Calculated properties

| Formula | Space group | Case | Functional | Remark | Average volume per atom [A^3/atom] | observed |
|---|---|---|---|---|---|---|
| NiCu3 | I4/mmm | - | MACE-MPA-0 (machine-learned potential) | - | 12 | - |
| Sn2S2SeTe | P3m1 | +0.75% biaxial strain in the (0001) plane | PBE+D3(BJ) | - | 25 | - |
| GaAlAs2 | P1 | P1 order | GFN1-xTB (tight binding) | - | 23 | - |
| V$_{6}$Ti$_{2}$C$_{5}$ | R$\bar{3}$m | - | GGA-PBE | - | 11 | - |
| cubic sodium tantalate | - | +3% uniaxial strain along [001] | GGA-PBE | - | 13 | unstrained NaTaO3 (Pm-3m): volume = 12.15 Å³/atom (diffraction) |
| NbVO$_{4}$ | Cmmm | -2% uniaxial strain along [100] | CHGNet 0.3.0 (machine-learned potential) | - | 11 | - |
| ordered BaZr$_{0.5}$Ti$_{0.5}$O$_{3}$ | Pmm2 | +1% biaxial strain in the (010) plane | MACE-MPA-0 (machine-learned potential) | - | 15 | - |
| ordered In$_{0.5}$Ga$_{0.5}$P$_{0.5}$Sb$_{0.5}$ | R3m | -0.8% uniaxial strain along [0001] | PET-OMat-S (machine-learned potential) | - | 28 | - |
| Ru$_{2}$CsO$_{6}$ | Fd$\bar{3}$m | - | MACE-MPA-0 (machine-learned potential) | - | 15 | - |
| InNiRbF$_{6}$ | Imma | - | PBE+U | - | 17 | - |
| Fe$_{2}$CaPAs | I4mm | -1% uniaxial strain along [100] | MACE-MPA-0 (machine-learned potential) | - | 15 | - |
| Cr3Si-type V$_{3}$As | - | +1.5% biaxial strain in the (110) plane | GGA-PBEsol | - | 13 | - |
| ordered Sn$_{0.5}$Ge$_{0.5}$O$_{2}$ | P321 | at 2 GPa | GGA-PBEsol | - | 19 | - |
| AlBNAs | R3m | -0.75% biaxial strain in the (0001) plane | GGA-PBE | - | 12 | - |
| rhombohedral BiFeO3 | R3c | - | GGA-PBE | - | 13 | volume = 12.47 Å³/atom (295 K, diffraction) |
| B2 PdCu | Pm$\bar{3}$m | +2% biaxial strain in the (001) plane | GGA-PBEsol | - | 13 | unstrained PdCu (Pm-3m): volume = 13.34 Å³/atom (diffraction) |
| Co$_{2}$PdPtSi$_{4}$ | Pm | -3% uniaxial strain along [010] | MACE-MPA-0 (machine-learned potential) | - | 13 | - |
| ZnCd$_{2}$Se$_{3}$ | I$\bar{4}$m2 | - | PW91 | - | 28 | - |
| NaMoO2 | R-3m | -1.2% biaxial strain in the (0001) plane | GGA-PBEsol | - | 10 | - |
| AlYLa$_{2}$O$_{6}$ | P4/mmm | - | GGA-PBEsol | - | 13 | - |
| orthorhombic perovskite rubidium niobate | - | -3% biaxial strain in the (001) plane | PET-OMat-S (machine-learned potential) | - | 14 | unstrained RbNbO3 (Amm2): volume = 13.63 Å³/atom (300 K, diffraction) |
| tellurium (Te) | Pm$\bar{3}$m | - | GGA-PBE | - | 33 | Te (P3121): volume = 33.94 Å³/atom (diffraction) |
| orthorhombic CsPbBr3 | Pnma | +1.2% biaxial strain in the (001) plane | GGA-PBEsol | - | 37 | unstrained CsPbBr3 (Pnma): volume = 39.66 Å³/atom (293 K, diffraction) |
| hexagonal yttrium oxide | P$\bar{3}$m1 | - | GGA-PBEsol | - | 13 | Y2O3 (Ia-3): volume = 14.89 Å³/atom (diffraction) |
| lanthanum sulfide (La$_{2}$S$_{3}$) | Pnma | - | DFT-LDA | - | 24 | volume = 25.78 Å³/atom (diffraction) |
| CrMoW$_{2}$N$_{4}$ | P$\bar{3}$m1 | - | GGA-PBEsol | doubtful | 9 | - |
| ordered Na$_{0.5}$Li$_{0.5}$TaSe$_{3}$ | R32 | - | BLYP | - | 25 | - |
| Mg$_{2}$AsF | R$\bar{3}$m | at 10 GPa | GGA-PBEsol | - | 14 | - |
| WMoS2Se2 | P-6m2 | +1% uniaxial strain along [1-100] | CHGNet 0.3.0+D3(BJ) (machine-learned potential) | - | 19 | - |
| ordered WS$_{1.25}$Te$_{0.75}$ | Pm | at 3 GPa | SevenNet-0+D3(BJ) (machine-learned potential) | - | 19 | - |
| Si$_{3}$P$_{4}$ | Fd$\bar{3}$m | - | r²SCAN | - | 17 | - |
| ordered TlI$_{0.5}$Br$_{0.5}$ | P4/mmm | - | DFT-LDA | - | 36 | - |